DFT (PBEsol) gives Mn2STe in Pm (+0.75% uniaxial strain along [100]) a volume per atom of 21.8 Å³ per atom.
r2SCAN meta-GGA gives ordered Ga0.5Al0.5Sb in R3m, #160 a volume per atom of 29.2 Å³ per atom.
DFT-LDA predicts that AgCu2Sn in Pmm2, #25 (-2.25% [001] uniaxial strain) has a volume per atom of 15.0 Å³ per atom.
GFN1-xTB (tight binding) gives MoNbSSe3 in P3m1, #156 (+2% [1-100] uniaxial strain) a volume per atom of 18.5 Å³ per atom.
DFT (PBEsol) gives IrRuNiAl3 in P3m1 a volume per atom of 12.8 Å³ per atom.
AM05 predicts that F4PbZn in Cmc2_1, #36 has a volume per atom of 14.3 Å³ per atom.
DFT (PBE) predicts that TaNbO5 in Pmn21 has a volume per atom of 14.2 Å³ per atom.
GFN1-xTB (tight binding) predicts that rocksalt silver bromide in Fm-3m, #225 (P = 6 GPa) has a volume per atom of 23.0 Å³ per atom. Experimentally, AgBr (Fm-3m) at ambient pressure has a volume of 24.07 Å³/atom (diffraction).
DFT (PBE) predicts that Er6Ni7Al16 in Fm-3m has a volume per atom of 16.3 Å³ per atom.
r2SCAN meta-GGA gives Pt2Al3 in P-3m1 a volume per atom of 15.9 Å³ per atom.
DFT (PBE) predicts that PtAgCu2 in R-3m (-0.8% uniaxial strain along [0001]) has a volume per atom of 14.4 Å³ per atom.
r2SCAN meta-GGA gives C3Ta2Zr in P-3m1, #164 a volume per atom of 11.7 Å³ per atom.
MACE-MPA-0 (machine-learned potential) gives beta-manganese dioxide in P4_2/mnm, #136 ((100) plane strained biaxially by -1%) a volume per atom of 9.7 Å³ per atom. Measurements on unstrained MnO2 (P42/mnm) find a volume of 9.21 Å³/atom (diffraction).
r2SCAN+rVV10 predicts that palladium has a volume per atom of 14.8 Å³ per atom. As measured, it has a volume of 14.75 Å³/atom (diffraction).
DFT (PBE) gives AlAsInP in Pmm2, #25 a volume per atom of 24.8 Å³ per atom.
r2SCAN meta-GGA predicts that Ba2YPaO6 in Fm-3m (at 2.5 GPa) has a volume per atom of 16.7 Å³ per atom.
PET-OMat-S (machine-learned potential) predicts that titanium monosilicide in Cmmm, #65 (+0.5% [001] uniaxial strain) has a volume per atom of 14.6 Å³ per atom.
DFT (PBEsol) predicts that Al3Cu in C2/m, #12 has a volume per atom of 14.7 Å³ per atom.
PET-OMat-S (machine-learned potential) predicts that AlInN4Sc2 in Fmmm, #69 has a volume per atom of 11.2 Å³ per atom.
BLYP gives N2SrZr in R-3m, #166 a volume per atom of 15.3 Å³ per atom.
GFN1-xTB (tight binding) predicts that NbSSe3W in P3m1, #156 ((0001) plane strained biaxially by +1%) has a volume per atom of 18.1 Å³ per atom.
DFT-LDA gives samarium(III) telluride in Pnma, #62 a volume per atom of 29.8 Å³ per atom.
PBE+U gives Mg3NiSi2O8 in Pmc21 a volume per atom of 10.6 Å³ per atom.
GFN1-xTB (tight binding) predicts that MnP-type nickel monosilicide in Pnma, #62 ((001) plane strained biaxially by +1%) (remark: doubtful: it relaxed to a cell whose proportions differ from the given one's by over 8%) has a volume per atom of 14.0 Å³ per atom. In experiments on unstrained NiSi (Pnma), the volume is 12.10 Å³/atom (diffraction).